Crystal & Space group & Case & Functional & V/N [Å³/atom] & observed \\
\hline
SrZn2 & Cmcm & no spin & r²SCAN & 26.6 & SrZn2 (Imma): volume 24.28 Å³/atom (diffraction) \\